First-principles data

formula, space group, case, experimental value, method, result
orthorhombic PVO4, #63, ↑↓↑↓ spin order, "PVO4 (Cmcm): ordered moment 0.8 μB (for V, at 2 K, by neutron diffraction, on a powder)", SCAN, largest atomic spin magnetic moment 1.833 μ_B; energy relative to the ferromagnetically initialized solution -26.66 meV per V atom
MgCuZn2Se4, #121, -2% uniaxial deformation along [100], -, PBEsol+DMFT, maximum PM-phase persistent d-shell moment 0.048 μ_B; highest instantaneous on-site magnetic moment of the d electrons 0.412 μ_B; mass enhancement factor 1.018
SrCaRu2O6, P4/mmm, -, -, PBEsol+DMFT, calculated electronic band gap 0.00 eV
Cu5WSi4, #123, -, -, r2SCAN+rVV10, formation energy per atom 0.34 eV atom⁻¹